- KTaO3 (space group Pm-3m), ε_biax = -1% in the (110) plane: HSE (remark: doubtful) hole effective mass mh* harmonically averaged over directions 1.412 mₑ
- C9H5N (space group P-1), at 1.5 GPa: r²SCAN+rVV10 atomic volume 9.7 A^3/atom [lab value: C9H5N (P-1) at ambient pressure: volume = 11.28 Å³/atom (120 K, diffraction)]
- In4BP5 (space group I-4m2): MACE-MPA-0 (machine-learned potential) elastic stiffness constant C44 33.78 GPa, Poisson's ratio from the Hill-averaged bulk and shear moduli 0.330, theoretical Vickers hardness (Hv, empirical model) 4.430 GPa, longitudinal wave speed cL in a polycrystal 5.097 km/s, polycrystalline transverse sound velocity 2.567 km/s, Debye temperature ΘD from the average sound velocity 300.0 K
- YHCl2 (space group P63/mmc), uniaxial [1-100] strain of +1%: LDA conduction-band effective mass 0.74 mₑ
- CeCu3B (space group Pm-3m), on the lattice of CeRh3B: GGA-PBEsol spin polarization around the Fermi energy 73.97 %
- UPdAs2 (space group P4/nmm): PBEsol+U+SOC electronic density of states near the Fermi level (within about 0.2 eV) 1.270 states/eV per atom, maximum local spin moment 1.002 μB, largest magnitude of the atomic orbital moment μL 1.721 μB [lab value: ordered moment = 1.69 μB (for U, at 8.7 K, by neutron diffraction)]
- Co2AlPb2 (space group P-3m1): MS0 atomic volume 18.6 A^3/atom
- CoPSe (space group P21/c): r²SCAN theoretical energy band gap 0.25 eV
- Cu3Al5 (space group C2/m), at 16 GPa: r²SCAN+D3(BJ) electronic density of states near the Fermi level (within about 0.2 eV) 0.298 states/eV per atom
- La6InSe8 (space group Fm-3m): r²SCAN electronic density of states near the Fermi level (within about 0.4 eV) 0.400 states/eV per atom, shear modulus (VRH average) 26.22 GPa, aggregate Young's modulus Y (VRH) 68.63 GPa, elastic stiffness constant C11 140.6 GPa, elastic stiffness constant C12 19.39 GPa, elastic stiffness constant C44 13.78 GPa
- ScHf4Fe5 (space group P4/mmm): MS-B86bl electronic density of states near the Fermi level (within about 0.2 eV) 0.238 states/eV per atom
- PtNi3Ge4 (space group Pm), +4.5% uniaxial strain along [010]: MACE-MPA-0 (machine-learned potential) strain energy 6.371 meV per atom, axial stress under uniaxial loading (tensile positive) 3.350 GPa
- LaMnIn5 (space group P4/mmm), +0.5% biaxial strain in the (100) plane: GGA-PBEsol theoretical energy band gap 0.00 eV
- Yb2Sc2O (space group P4/mmm), 8 GPa: r²SCAN-L atomic volume 19.2 A^3/atom
- CsGeTaS5 (space group P-1), 3 GPa: PET-OMat-S (machine-learned potential) atomic volume 24.5 A^3/atom
- Hf3TiO8 (space group P-4m2): SCAN (remark: doubtful) hole effective mass mh* harmonically averaged over directions 1.224 mₑ